At the DFT (r2SCAN) level, In2AlP2As (space group P3m1) shows a unit cell dimension a of 4.124 angstrom, a length of lattice vector c of 10.09 angstrom, a volumetric mass density of 4.398 g/cc and a mean nearest-neighbour (NN) spacing of 2.474 angstrom.
According to PBEsol+U+D4, BaCaOS (space group P63mc) has a volume of 24.7 Å3/atom.
According to PET-OMAD-S (machine-learned potential), Cu2HgGeSe2Te2 (space group Fmm2) has a lowest optical-branch frequency at the BZ center (negative for an imaginary mode) of 29.55 cm-1.
At the DFT (r2SCAN) level, ordered Sn0.9Si0.1 (space group R3m) shows a volumetric mass density of 5.402 g/cc, a mean nearest-neighbour (NN) spacing of 2.767 angstrom, a unit cell dimension a of 4.569 angstrom, a length of lattice vector c of 55.93 angstrom and a mean Sn-site bond distance (CN = 4) of 2.809 angstrom.
At the DFT (PBEsol) level, Tl3VSe4 (space group I-43m) (+1.5% (111) biaxial strain) shows a lowest optical-branch frequency at the BZ center (negative for an imaginary mode) of 30.00 cm-1, an ε∞ (isotropic average) of 9.956 and a n_avg (long-wavelength limit, mean over directions) of 3.155.
Measurements on Mg0.5Zn0.5O (alloy, P63mc) find a band gap of 4.5 eV (film). According to revPBE0, ordered Mg0.5Zn0.5O (space group P4/nmm) (external pressure of 3 GPa) has a calculated lowest direct bandgap of 5.659 eV.
At the DFT (PBEsol) level, In8SnPb (space group C2/m) shows a volume of 26.2 Å3/atom.
At the AM05 level, Sc3AlPb (space group Pm-3m) shows an electronic DOS in a window of about ±0.2 eV centered on the Fermi energy of 0.461 states/eV per atom.
According to SCAN+rVV10, Al2AsSb (space group P-4m2) has a formation energy from the elements of -0.35 eV per atom.
At the hybrid DFT (HSE06) level, ZrTiHf2O8 (space group C222) (remark: doubtful: it includes the strain energy of another functional's geometry) shows a formation energy from the elements of -3.58 eV per atom.
At the MACE-MPA-0 (machine-learned potential) level, Na3TeF (space group Pm-3m) shows a volume of 21.4 Å3/atom.
According to r2SCAN+rVV10, Ti5S2Se6Te2 (space group P3m1) (-1% biaxial strain in the (0001) plane) has an electronic DOS in a window of about ±0.4 eV centered on the Fermi energy of 0.369 states/eV per atom, an energy relative to the unstrained structure of 1.957 meV per atom and an average in-plane stress (tensile positive) of -1.413 GPa.